{"compound": "orthorhombic CsPbBr3", "space_group": "Pnma", "method": "optPBE-vdW", "volume per atom [Å^3/atom]": 39.0, "expt.": "volume = 39.83 Å³/atom (diffraction)"}